Formula, Symmetry, Theory, Remark, Formation energy from the elements [eV/atom], experimental value
CdPtSb3, I4mm, PBE, doubtful: it includes the strain energy of another functional's geometry, 0.08, -
ReWS3Te, P3m1, PBE+D3(BJ), -, -0.42, -
ordered SnS1.75Se0.25, R3m, PBE, -, -0.38, -
NbLiS3, R-3c, PBEsol, -, -0.92, -
Ge4SiC3, P3m1, LDA, doubtful: it includes the strain energy of another functional's geometry, 0.77, -
AlGa2In3P6, Cm, PET-OMAD-S (machine-learned potential), -, -0.31, -
TaReS4, P-6m2, rev-vdW-DF2, -, -0.82, -
ZrSiS4, Cmmm, LDA, -, -1.08, -
WSi4C5, R3m, PBEsol, -, -0.04, -
WMoO6, P4mm, AM05, doubtful: it includes the strain energy of another functional's geometry, -2.11, -
ordered FeSn0.25Si0.75, R3, SevenNet-0 (machine-learned potential), -, -0.31, -
CrMo3S4Se4, P3m1, rVV10, -, -0.71, -
Sn2BiLiO6, P4/mmm, MACE-MPA-0 (machine-learned potential), -, -1.53, -
HgSnSe2, R-3m, PBE, -, -0.24, -
Li4OS, P-43m, r2SCAN, -, -1.47, -
In2Ni4K, I4/mcm, PBE, -, 0.02, -
Hf2NbCN2, Imm2, r2SCAN+rVV10, doubtful: it includes the strain energy of another functional's geometry, -1.60, -
ordered Ta2.5Nb0.5CN2, Cm, PBEsol, doubtful: it includes the strain energy of another functional's geometry, -1.00, -
ordered PbZr0.5Ti0.5O3, Pmm2, r2SCAN, -, -2.62, -
LuCs3Br6, Fm-3m, PBEsol, -, -1.94, -
LaCaNa3Se4, P-43m, SevenNet-l3i5 (machine-learned potential), -, -1.34, -
ordered RbNaSe1.5S1.5, Cm, PBE+D3(BJ), -, -0.76, -
Mn2LiO4, Imma, PBE+U, -, -2.08, Mn2LiO4 (Fd-3m): formation enthalpy = -1381 kJ/mol (298 K)
AlIn6As7, I-4m2, PBEsol, -, -0.22, -